First-principles data

## V$_{17}$S$_{32}$ in P$\bar{1}$, no. 2
DFT-r2SCAN results
calculated band gap: 0.00 eV

## CdTe$_{2}$ in Pa$\bar{3}$, no. 205
G0W0 with spin-orbit coupling results
calculated band gap: 1.05 eV
lab value: CdTe2 (Pa-3): band gap 1.08 eV (film, indirect gap)